DFT results

## SrHfSe₃ (space group Pm3̄m, #221)
MACE-MPA-0 (machine-learned potential) results
remark: without LO-TO splitting
top zone-centre optical mode: 204 cm⁻¹

## coesite (SiO₂) (space group C2/c, #15), under biaxial strain of -3% in the (001) plane
DFT (PBEsol) results
remark: without LO-TO splitting
top zone-centre optical mode: 1260 cm⁻¹
measured: unstrained SiO2 (rutile (stishovite), P42/mnm): highest zone-centre phonon = 967 cm⁻¹ (Raman scattering)

## BC₂As (space group Pmm2, #25), under biaxial strain of +2% in the (100) plane
DFT-LDA results
volume: 9.3 Å³ per atom

## InAl₂As₃ (space group Imm2, #44)
PET-OMAD-S (machine-learned potential) results
G_Hill: 30.71 GPa
Hill-averaged Young's modulus: 79.10 GPa